Q: What does LDA give for SiGe (space group Ama2, orthorhombic) (remark: without LO-TO splitting)?
A: The ω_max(Γ) is 472 cm⁻¹.
In experiments on Si0.5Ge0.5 (diamond-type random alloy, Fd-3m), the highest zone-centre phonon is 490 cm⁻¹ (film, 300 K, Raman scattering).

Q: What does LAK give for Mo2RuCo (space group P3m1, trigonal) (remark: doubtful: it includes the strain energy of another functional's geometry)?
A: The formation energy from the elements is 0.31 eV per atom.

Task: estimate the PBEsol result for LaIn2N3 (space group P-3m1, trigonal) (on the lattice of LaSc2N3).
Answer: elastic stiffness coefficient c33 357.8 GPa and elastic stiffness coefficient c44 73.12 GPa

Q: What does PBEsol give for ZrMoTi2O8 (space group C222, orthorhombic)?
A: The net magnetic moment μ is 0.16 μB/atom.

Task: estimate the LDA result for MgZnO2 (space group P-3m1) (-1.2% uniaxial strain along [11-20]).
Answer: electron band mass 0.30 m_0

Q: What does PBEsol give for CdGa2SiO6 (space group P-6m2, hexagonal)?
A: The cell volume per atom is 11.6 Å^3/atom.

Q: What does PET-MAD-S 1.6 (machine-learned potential) give for beta-Ga2Se3 (-0.5% biaxial strain in the (100) plane)?
A: The E_strain is 0.333 meV atom⁻¹ and the mean in-plane normal stress in the tension-positive convention is -0.431 GPa.

Q: What does PBE+D3(BJ) give for Zr4SSe7 (space group Pm)?
A: The cell volume per atom is 24.0 Å^3/atom.

Task: estimate the HSE06 result for anatase TiO2 (space group I41/amd, tetragonal).
Answer: computed lowest direct bandgap 3.825 eV
In the lab, it shows a smallest direct gap of 3.98 eV (anatase, experiment quoted from earlier work).

Task: estimate the PBEsol result for Ta2Nb3C5 (space group C2/m, monoclinic).
Answer: formation energy from the elements -0.66 eV per atom

Q: What does PBEsol give for CuZr (space group Cm, monoclinic) (+1.6% uniaxial strain along [100])?
A: The distance from Zr to its farthest first-shell neighbor is 3.325 Å and the average lateral strain is -0.596 %.

Task: estimate the RPBE result for BaMgBiCl (space group P4/nmm, tetragonal) (at 1.5 GPa).
Answer: electronic density of states near the Fermi level (within about 0.2 eV) 0.235 states/eV per atom